1. Cd1 Mg1 S2 [R-3m], neutral Mg vacancy (VMg), 28-atom host supercell, chemical potentials taken from the elemental phases: PBE energy of formation 4.69 eV
2. B2 CoFe: r²SCAN magnetic moment per atom 2.42 Bohr magnetons per atom [measured: saturation moment per atom = 2.4 μB (nearly complete atomic order)]
3. rubidium bromide, (001)-oriented film, thickness t ≈ 10 Å: HSE06 ionisation energy 6.69 eV
4. O6 Sr2 Ti1 Zr1 [P4mm]: MACE-MPA-0 (machine-learned potential) formation energy per atom -3.32 eV/atom
5. Ge2SiN4 [Cc]: PBEsol unit-cell edge length a 6.728 Å, cell length b 9.447 Å, cell parameter along the c axis 5.786 Å
6. Al1 Ga3 O6 [R3], Pb dopant on an Al site (PbAl), 1 out of 4: PBE unit-cell edge length a 5.086 Å, cell parameter along the c axis 13.71 Å, avg. dopant–NN distance (6 neighbors) 2.277 Å, relative change in mean atomic volume 4.989 %
7. Mg1 O2 Zn1 [P3m1], N dopant on an O site (NO) (site 4 of 6), 16.7% N doping: PBEsol (remark: doubtful) calculated largest Eg near the Fermi energy 0.683 eV [measured: Mg0.5Zn0.5O (alloy): band gap = 4.5 eV (film, metastable solid solution)]
8. yttrium orthoaluminate [R-3c], (11-20) facet, 10.5 Å thick film: HSEsol calculated direct band gap 5.660 eV
9. Al2 As1 In1 P2 [P3m1]: MACE-MPA-0 (machine-learned potential) bulk modulus K 78 GPa
10. Nb1 O4 Ti1 [I-4m2], (100) facet, 7.9 Å thick film: revPBE (remark: doubtful) D(E) averaged from about 0.2 eV below to about 0.2 eV above EF 0.271 states/eV per atom
11. Al3 Ga2 Sb5 [Cm], (11-20) facet, 8.7 Å thick film: HSE06 E_vac − E_CBM 3.83 eV
12. Ga2 In1 P3 [P3m1], (11-20) facet, 5.9 Å thick film: PBEsol nearest-neighbor distance averaged over all atoms 2.366 Å, vertical distance between the film's topmost and bottommost nuclei 4.659 Å, shortest interatomic distance 2.317 Å
13. AgCdIn [Fmmm], (110) surface, 9.3 Å film: AM05 (remark: doubtful) D(E) averaged from about 0.2 eV below to about 0.2 eV above EF 0.440 states/eV per atom
14. KSbS2 [C2/c], (001) surface, 8.9 Å film: PBE nearest-neighbor distance averaged over all atoms 2.635 Å, vertical distance between the film's topmost and bottommost nuclei 6.452 Å, shortest interatomic distance 2.370 Å
15. α-V2O5 [Pmmn], (010) surface, 11.6 Å film: PBEsol calculated direct band gap 1.684 eV [measured: bulk V2O5 (Pmmn): smallest direct gap = 2.3 eV (powder, diffuse reflectance)]
16. Nb1 O4 Zr1 [P-4m2], neutral O vacancy (VO) (4-fold site), referenced to the elemental phases, 24 atoms per supercell, biaxial ε∥ = -2.4% in (001): PBEsol energy of formation 4.22 eV
17. La1 Ru3 Sb1 Si1 [P-6m2], (11-20) facet, 5.7 Å thick film: PBEsol surface energy 1.58 J m-2
18. Sr2MnO4 [I4/mmm]: AM05 (remark: not the ground state) magnetic moment per atom 0.43 Bohr magnetons per atom
19. GeSb2SeTe3 [R3m]: rev-vdW-DF2 (remark: doubtful: the gap is so narrow that the bands may be inverted) electron band mass 0.13 m₀
20. Sr4Hf3ZrO12 [P4/m]: PBE calculated band-gap energy 4.04 eV
21. magnesium germanium phosphide [Pna2₁]: HSE06 calculated direct band gap 2.432 eV [measured: MgGeP2 (sphalerite, F-43m): band gap = 2.0 eV]
22. Al1 Ga2 In1 O6 [R3]: SevenNet-l3i5 (machine-learned potential) G_Hill 81.24 GPa, E_VRH 212.9 GPa, c11 332.4 GPa, c12 153.6 GPa, c13 107.3 GPa, c33 294.0 GPa
23. Y3LuO6 [R3]: PBEsol formation energy per atom -3.60 eV/atom
24. Ag3 Cl5 Na2 [C2/m], (010) facet, 3.9 Å thick film: PBEsol ionisation energy 5.68 eV